DFT (LDA) run on SnGeSi4 [P3m1], (11-20) surface, 8.1 Å film, hydrogen-capped finished: calculated smallest direct gap = 1.107 eV
rev-vdW-DF2 run on ScGeSbTe4 [R3m], two-dimensional crystal, 1-layer-thick film (remark: doubtful) finished: ionization potential = 5.07 eV
HSE06@PBE run on ordered Al0.5Ga0.5P0.5As0.5 [Pmc21], (010)-oriented surface, film thickness 20.4 Å finished: calculated band gap = 1.69 eV
DFT-PBEsol run on AlCdTi4C2 [P-6m2], neutral Al vacancy (V_Al), 32 atoms per supercell finished: density of states within about 0.4 eV of the Fermi level = 0.640 states/eV per atom
GFN1-xTB (tight binding) run on B2PN [Cm] finished: Vickers hardness (empirical estimate) = 30.75 GPa, longitudinal speed of sound in a polycrystal = 12.69 km/s, transverse speed of sound in a polycrystal = 8.009 km/s, elastic Debye temperature = 1275 K
DFT (LDA) run on beta-MoB2 [R-3m], (11-20) surface, 7.5 Å film finished: work function = 5.25 eV
DFT (LDA) run on sphalerite-type cadmium telluride finished: highest zone-centre vibration of the computed cell = 155.2 cm⁻¹
DFT-PBE run on WIn2O6 [P42/mnm], (001)-oriented surface, film thickness 9.6 Å finished: electron affinity = 3.53 eV
RPBE run on Cd2ZnTe3 [Cmc21], (110) surface, 13.2 Å film finished: calculated band gap = 1.65 eV
DFT-PBE run on AlLaSi [I41md], neutral Si-on-Al antisite (Si_Al), 30-atom supercell, referenced to the pure elements finished: defect formation energy = 0.24 eV
DFT-r2SCAN run on Ta3LaO9 [C2/m] (remark: doubtful: it includes the strain energy of another functional's geometry) finished: energy of formation = -3.33 eV per atom
DFT-PBEsol run on CdGePAs [R3m], (11-20)-oriented surface, film thickness 8.2 Å finished: electron affinity = 4.65 eV
MACE-MPA-0 (machine-learned potential) run on NiAl5 [Cmmm], neutral Al-on-Ni antisite, 36-atom cell, Al-rich finished: defect formation energy = 0.15 eV
DFT-r2SCAN run on ordered Hf0.5Ti0.5GeSi [F222], (110)-oriented surface, film thickness 10.9 Å finished: calculated band gap = 0.00 eV
DFT-PBEsol run on paraelectric cesium dihydrogen phosphate, neutral O vacancy (V_O) (site 1 of 3), 32-atom supercell, referenced to the pure elements finished: defect formation energy = 3.61 eV
DFT-r2SCAN run on ThPd [Pnma], (001) surface, 8.7 Å film finished: surface energy = 1.45 J/m²
PET-OMAD-S (machine-learned potential) run on TlSe-type thallium indium diselenide finished: volume = 27.1 Å³ per atom [measured: volume = 27.90 Å³/atom (diffraction)]
DFT-r2SCAN run on TiSiC2 [R3m], substitutional Al on the Si site (Al_Si), on 1 of 7 sublattice sites finished: calculated widest gap near the Fermi level = 1.578 eV, calculated gap between filled and empty levels = 0.000 eV
DFT-PBE run on Cd3SSeTe [Imm2], (100)-oriented surface, film thickness 6.6 Å finished: ionization potential = 5.37 eV
DFT-PBE run on bismuth-I, (11-20)-oriented surface, film thickness 11.5 Å finished: mean distance to the nearest neighbour = 3.005 Å, distance between the film's outermost nuclei = 8.794 Å, shortest distance between two atoms = 2.915 Å
GLLB-SC run on SnGeSeTe [Pm] finished: calculated smallest direct gap = 0.935 eV
DFT-PBEsol run on ordered Ta0.5Nb0.5VO5 [P4], substitutional N on the O site (N_O) (site 1 of 4), 5% N doping finished: net spin moment of the cell = 1 μB, largest spin moment on one atom = 0.424 μB
DFT (LDA) run on ordered MoS0.75SeTe0.25 [P3m1], neutral Se-on-Mo antisite (Se_Mo) (site 3 of 4), 36 atoms per supercell finished: calculated gap between filled and empty levels = 0.000 eV
PBE0@PBE run on LuNaO2 [I41/amd], (001)-oriented surface, film thickness 7.5 Å finished: ionization potential = 6.16 eV
optB88-vdW run on wurtzite aluminum phosphide [P63mc], (10-10)-oriented surface, film thickness 13.4 Å finished: electron affinity = 4.11 eV
DFT-r2SCAN run on ZrSnS4 [Imma] finished: energy of formation = -1.10 eV per atom
DFT (LDA) run on CdSiP2 [P3m1], neutral Cd-on-P antisite (next to 1 Cd and 3 Si), 36-atom cell finished: density of states within about 0.4 eV of the Fermi level = 0.289 states/eV per atom
optB86b-vdW run on Cd4Mg3 [C2/m] finished: calculated band gap = 0.00 eV
PET-OMat-S+D3(BJ) (machine-learned potential) run on WS3 (tungsten trisulfide) [P4/ncc], two-dimensional crystal, thickness of 3 layers finished: cleavage energy = 0.39 J/m²
DFT-r2SCAN run on Mg2PdPt [C2/m], (010)-oriented surface, film thickness 9.0 Å (remark: doubtful: it includes the strain energy of another functional's geometry) finished: surface energy = 1.14 J/m²
PET-OMat-S (machine-learned potential) run on NiCo5Fe4Ru2 [I4/mmm] (remark: doubtful: the cell and its end members may not have kept one structure) finished: energy of mixing from RuFe2Ni3 and RuFe2Co3 in the P4/mmm structure = 16.18 meV/atom
MS2 run on α-tin monosulfide, (110)-oriented surface, film thickness 3.8 Å finished: electron affinity = 4.24 eV [measured: SnS (Pnma): electron affinity = 3.65 eV (single crystal, 300 K, XPS and IPES)]